r²SCAN+D3(BJ) run on rhombohedral As₄Se₃ (#166), at p = 3 GPa finished: lowest optical phonon at the zone centre (negative if imaginary) = 35.03 cm⁻¹
SG4 run on tetragonal CaLa₂SbN (#123) finished: density of states within about 0.2 eV of the Fermi level = 0.627 states/eV per atom
DFT (LDA) run on NbAuAl (P63/mmc) (remark: doubtful: it includes the strain energy of another functional's geometry) finished: formation energy = -0.33 eV/atom
AM05 run on trigonal KRhS₂ (#164) finished: hole mass (harmonic mean over directions) = 1.300 m_e
DFT (r2SCAN) run on GdVO4 (P4/nbm), -3% uniaxial strain along [110], other dimensions held finished: magnetic moment = 1.17 μB/atom
DFT (r2SCAN) run on triclinic Sr₃CaPb₂Sn₂O₁₂ (#1) finished: volume = 13.8 Å³/atom
DFT-PBEsol run on tetragonal Nb₂TaMo₂ (#139) finished: lowest optical phonon at the zone centre (negative if imaginary) = 91.81 cm⁻¹, resistivity from phonons at 300 K (in the basal plane) = 6.764 μΩ cm, resistivity from phonons at 300 K (along c) = 8.482 μΩ cm, electron-phonon coupling constant λ = 0.431, electrons' mean free path at 300 K = 9.579 nm
DFT (LDA) run on trigonal Te₄As₃PI₄ (#156) finished: volume = 29.3 Å³/atom
DFT (r2SCAN) run on tetragonal Hf₂WPd (#123), under uniaxial strain of +3% in the [110] direction finished: mean transverse strain = -0.919 %
DFT (r2SCAN) run on beta-ZnMoO₄ finished: density = 5.722 g/cm³, mean distance to the nearest neighbour = 1.850 Å, lattice constant a = 4.677 Å, lattice constant b = 5.742 Å, lattice constant c = 4.870 Å, β of the conventional cell = 90.14 ° [experimental value: a = 4.698, b = 5.738, c = 4.896 Å (single crystal, 293 K, single-crystal X-ray diffraction, on the paper's own axes); ZnMoO4 (P-1): density 4.34 g/cm³]
SevenNet-l3i5 (machine-learned potential) run on rhombohedral Sb₃Ga₂N₄As (#160) finished: volume = 19.9 Å³/atom
EAM (force field) run on tetragonal Ag₅Al (#123), under uniaxial strain of -1.5% in the [100] direction finished: lowest optical phonon at the zone centre (negative if imaginary) = 50.18 cm⁻¹
DFT-PBEsol run on tetragonal TiCoPtGa (#119) finished: density of states within about 0.2 eV of the Fermi level = 0.453 states/eV per atom, mean Fermi velocity = 2.167 10⁵ m/s, shear modulus (Hill average) = 73.78 GPa, Young's modulus (Hill average) = 198.2 GPa, elastic constant C11 = 255.9 GPa, elastic constant C12 = 199.4 GPa
optB88-vdW run on orthorhombic IrWO₅ (#38) (remark: doubtful: it includes the strain energy of another functional's geometry) finished: formation energy = -1.36 eV/atom
optB88-vdW run on rhombohedral CsAcSeTe (#160) finished: volume = 41.9 Å³/atom
PET-OMAD-S (machine-learned potential) run on ScAlN2 (R3m), +2% biaxial strain in the (0001) plane finished: lowest optical phonon at the zone centre (negative if imaginary) = 178.3 cm⁻¹, mean lattice thermal conductivity at 300 K = 65.63 W/(m K), lattice thermal conductivity across the c axis at 300 K = 74.15 W/(m K), lattice thermal conductivity along the c axis at 300 K = 48.59 W/(m K), mean lattice thermal conductivity at 300 K with a single isotope of each element = 65.68 W/(m K)
DFT (r2SCAN) run on tetragonal K₄OBrI (#107) finished: lattice constant a = 5.208 Å, lattice constant c = 17.05 Å, density = 2.724 g/cm³, mean distance to the nearest neighbour = 2.837 Å
r²SCAN+SOC run on rhombohedral Hf₂In₂N (#166) finished: density of states within about 0.2 eV of the Fermi level = 0.353 states/eV per atom
r²SCAN+SOC run on trigonal BaAl₂C₂ (#164), keeping the SrAl₂C₂ lattice finished: density of states within about 0.2 eV of the Fermi level = 0.121 states/eV per atom
BLYP run on trigonal Sc₂HfIr₂ (#164), under uniaxial strain of +2.25% in the [11-20] direction finished: volume = 20.7 Å³/atom
hybrid DFT (HSE06) run on Bi4O7 (P-1) finished: calculated band gap = 2.19 eV [experimental value: band gap 1.89 eV (optical gap quoted from earlier work)]
DFT (r2SCAN) run on cubic MgZrFe₄ (#216) (remark: doubtful: the average over energy may be far from the value at the Fermi level itself, and can even change the other way) finished: density of states within about 0.2 eV of the Fermi level = 0.930 states/eV per atom
PET-OMat-S (machine-learned potential) run on tetragonal YRhBC (#129) finished: bulk modulus = 164 GPa
DFT-PBEsol run on triclinic SrCuAgSnSSe₃ (#1) finished: formation energy = -0.69 eV/atom
DFT-PBEsol run on rhombohedral Cu₂Zn₃ (#166) finished: lowest optical phonon at the zone centre (negative if imaginary) = 103.1 cm⁻¹
SG4 run on rhombohedral MgCdZn₃Se₅ (#160) finished: formation energy = -0.69 eV/atom
GFN1-xTB (tight binding) run on InGa6P5As2 (R3m), -2.25% uniaxial strain along [11-20] finished: volume = 22.9 Å³/atom
DFT (r2SCAN) run on orthorhombic ordered Pd₂Si₀.₅Ge₀.₅ (#74) finished: density of states within about 0.4 eV of the Fermi level = 0.184 states/eV per atom
LAK run on trigonal In₂Al₂AsSb₃ (#156) finished: formation energy = -0.30 eV/atom
hybrid DFT (HSE06) run on tetragonal YTaAs (#139), (001)-plane biaxial strain: +1.5% finished: lowest optical phonon at the zone centre (negative if imaginary) = 120.0 cm⁻¹
r²SCAN+D3(BJ) run on trigonal Na₂TeO₃ (#150) finished: calculated smallest direct gap = 3.793 eV
hybrid DFT (HSE06) run on CaLa2Ir (R3m) finished: formation energy = -0.50 eV/atom